Crystal, Symmetry, Case, expt., Functional, Remark, net magnetic moment μ [μ_B/atom]
Sc3Zr2TiCo6, Cmmm, "(001) biaxial strain, ε = +2.4%", -, r2SCAN meta-GGA, doubtful, 0.29
FeGeO3 (iron metagermanate), Pmma, cell parameters taken from CuGeO3, -, HLE17, -, 0.80
B2 CoFe, Pm-3m, "(110) biaxial strain, ε = +2.4%", "unstrained CoFe (CuZn type, Pm-3m): saturation moment per atom = 2.35 μB (0 K, ordered state)", r²SCAN-L, -, 2.31
CaMo2O4, I4_1/amd, +3.6% uniaxial strain parallel to [100], -, AM05, -, 0.00
NbAl2Mn3, P4/mmm, -, -, rMS-RPBEl, -, 0.92
NaCrTiS4, Cm, under 5 GPa pressure, -, GGA-PBEsol, -, 0.43
Sc2ZrTiAu8, I4/mmm, -, -, HSEsol, -, 0.09
Eu2O2Se, P-3m1, -2% uniaxial strain parallel to [11-20], -, r2SCAN meta-GGA, -, 2.40
La2Ni2O3N, Fmmm, -, -, GGA-PBEsol, -, 0.06
cubic perovskite calcium ferrate(IV), -, cell parameters taken from SrFeO3, -, rSCAN, -, 0.78
XA-type Fe2CoSi, -, -, "saturation moment per atom = 1.3 μB (polycrystal, 1.8 K, SQUID magnetometry)", HSE06 hybrid DFT, -, 1.64
RbVCl3, P6_3/mmc, cell parameters taken from CsVCl3, -, HSE06 hybrid DFT, -, 0.60
Mn2FeNi9, P-3m1, -, -, r2SCAN meta-GGA, -, 1.38
Ni2AuAg3, P4/mmm, -, -, WC, -, 0.07
Cs2RuBr5Cl, I4mm, -, -, HSE06 hybrid DFT, -, 0.22
MoN2F4, P-1, -, -, vdW-DF2, -, 0.29
LaEuPo2, P4/mmm, -, -, PBEsol+SOC, -, 1.74
Au3AgNi2, P4/mmm, -, -, HLE17, -, 0.00
DyV2O6, P-31m, -, -, HSE06 hybrid DFT, -, 0.44
L21 MnFe2Ga, -, -, -, PBEsol+SOC, not the ground state, 1.40
MoCl3, R-3c, -, -, HSE06 hybrid DFT, not the ground state; doubtful: two programs disagree under PBEsol, 0.75
Sr2CrNbO6, C2/m, at 2 GPa, -, r2SCAN meta-GGA, not the ground state, 0.30
CrGeF6, R-3, -, -, DFT-LDA, -, 0.50
Co2AlSi, Fm-3m, "(110) biaxial strain, ε = +0.8%", -, GGA-PBEsol, -, 0.28